[DFT (PBEsol)] NbWC2 in P-6m2: average volume per atom = 10.8 Å^3/atom
[DFT (PBEsol)] ZrTaB2 in P4/mmm: wavenumber of the lowest-lying optical phonon at the Brillouin zone centre (negative if imaginary) = 168.6 cm⁻¹, basal-plane ρe-ph at 300 K = 6.251 μΩ-cm, e-ph resistivity at 300 K (I ∥ c) = 6.222 μΩ-cm, total EPC strength λ = 0.266, average distance an electron travels between collisions at 300 K = 16.56 nm
[DFT (PBEsol)] NbTiN in P3m1: average volume per atom = 12.7 Å^3/atom
[DFT (PBEsol)] Al3P2Sb in I-4m2, +1.6% biaxial strain in the (001) plane: directionally averaged hole effective mass (harmonic mean) = 0.269 mₑ, energy difference ΔE with respect to the unstrained lattice = 3.742 meV per atom, half-trace of the in-plane stress tensor (compression negative) = 1.620 GPa
[WC] hcp lanthanum in P63/mmc (remark: doubtful): average Fermi velocity = 3.239 10⁵ m/s
[DFT (PBEsol)] Al2RhNi in P4/mmm: Debye temperature derived from elastic moduli = 496.3 K
[PBEsol on HSE06 bands+SOC] AlBP2 in P3m1: μn (directional avg., T = 300 K) = 618.7 cm²/(V s), basal-plane component of the electron mobility tensor at 300 K = 557.6 cm²/(V s), electron mobility (∥ c, 300 K) = 740.8 cm²/(V s), orientation-averaged mobility of holes at 300 K = 285.1 cm²/(V s), in-plane (ab) hole mobility at 300 K = 350.8 cm²/(V s), out-of-plane (c-axis) hole mobility at 300 K = 153.6 cm²/(V s)
[DFT (PBEsol)] NbTiN2 in P-6m2, on the lattice of TiMoN2: basal-plane ρe-ph at 300 K = 22.55 μΩ-cm, e-ph resistivity at 300 K (I ∥ c) = 41.24 μΩ-cm, total EPC strength λ = 0.374, average distance an electron travels between collisions at 300 K = 5.018 nm
[DFT (PBEsol)] hexagonal tungsten carbide in P-6m2, +1.5% biaxial strain in the (10-10) plane: wavenumber of the lowest-lying optical phonon at the Brillouin zone centre (negative if imaginary) = 550.1 cm⁻¹, total EPC strength λ = 0.162, average distance an electron travels between collisions at 300 K = 25.82 nm
[r²SCAN+D4] zinc-blende gallium antimonide in F-43m: average volume per atom = 28.5 Å^3/atom
[DFT (LDA)] AlBNP in P3m1, -1.5% uniaxial strain along [1-100]: computed band gap = 0.97 eV
[SCAN] Pt3Li in Pm-3m, on the lattice of LiAu3: D(E) averaged from about 0.2 eV below to about 0.2 eV above EF = 0.626 states/eV per atom, average Fermi velocity = 5.065 10⁵ m/s
[PW91] delafossite AgRhO2 in R-3m: computed lowest direct bandgap = 0.767 eV
[EAM (force field)] bcc sodium, started as bcc: average volume per atom = 39.5 Å^3/atom; vs measured: volume = 37.98 Å³/atom (78 K, diffraction)
[DFT (PBE)] InBN2 in P-4m2: conduction-band effective mass = 0.15 mₑ
[DFT (r2SCAN)] Co4ScZrSi4 in Cmmm: D(E) averaged from about 0.4 eV below to about 0.4 eV above EF = 0.480 states/eV per atom